DFT results

[GGA-PBE] HfTaC₂ (P4/mmm): electronic density of states near the Fermi level (within about 0.2 eV) = 0.272 states/eV per atom, shear modulus (VRH average) = 210.6 GPa, Young's modulus (Voigt–Reuss–Hill average) = 506.0 GPa, elastic tensor component C11 = 547.8 GPa, elastic tensor component C12 = 179.6 GPa, elastic tensor component C13 = 112.9 GPa; vs measured: HfTaC2 (alloy, Fm-3m): Young's modulus 549 GPa (95.7% dense)
[LDA] ZrMoC₂ (P4/mmm): electronic density of states near the Fermi level (within about 0.2 eV) = 0.433 states/eV per atom, mean Fermi speed = 6.171 10⁵ m/s
[GGA-PBEsol] rocksalt tantalum(IV) carbide (Fm3̄m): electronic density of states near the Fermi level (within about 0.2 eV) = 0.314 states/eV per atom, mean Fermi speed = 9.617 10⁵ m/s
[GGA-PBE] MnFe2 (P-3m1), +0.75% biaxial strain in the (0001) plane: electronic density of states near the Fermi level (within about 0.2 eV) = 1.223 states/eV per atom, mean Fermi speed = 2.767 10⁵ m/s, near-EF spin polarization = 51.83 %, largest local spin magnetic moment μ_spin = 2.109 Bohr magnetons, E_strain = 1.631 meV/atom, direction-averaged in-plane stress σip (positive for tension) = 3.295 GPa
[rev-vdW-DF2] Ge2Ga2Te5 (P-3m1): electronic density of states near the Fermi level (within about 0.2 eV) = 0.382 states/eV per atom
[PBE+rVV10L] V₃Mn (Cmmm), +2.4% axial strain along [001] at fixed cross-section: electronic density of states near the Fermi level (within about 0.2 eV) = 1.022 states/eV per atom, E_strain = 6.820 meV/atom, σ_uniaxial (tensile > 0) = 7.184 GPa
[LAK] ThHg2 (P63/mmc), -3.6% biaxial strain in the (10-10) plane: electronic density of states near the Fermi level (within about 0.2 eV) = 0.395 states/eV per atom
[LDA] ZrPt₂Se₆ (P3̄m1), -2% [11̄00] uniaxial strain: electronic density of states near the Fermi level (within about 0.2 eV) = 0.159 states/eV per atom
[GGA-PBEsol] SnGe₂ (I4/mmm): electronic density of states near the Fermi level (within about 0.2 eV) = 0.513 states/eV per atom, mean Fermi speed = 12.12 10⁵ m/s, relative total energy (P3m1 phase taken as zero) = 124.3 meV/atom
[GGA-PBEsol] NbIr (Pmma), constrained to the WIr lattice: electronic density of states near the Fermi level (within about 0.2 eV) = 0.920 states/eV per atom, direction-averaged ωp = 6.841 eV, orientation-averaged ρλ product = 6.474 10⁻¹⁶ Ω m²
[GGA-PBE] TaMoN₂ (P4/mmm), constrained to the TaNbN₂ lattice: electronic density of states near the Fermi level (within about 0.2 eV) = 0.600 states/eV per atom, largest local spin magnetic moment μ_spin = 0.000 Bohr magnetons
[RPBE] Zr4WC5 (R-3m), +2.4% uniaxial strain along [0001]: electronic density of states near the Fermi level (within about 0.2 eV) = 0.222 states/eV per atom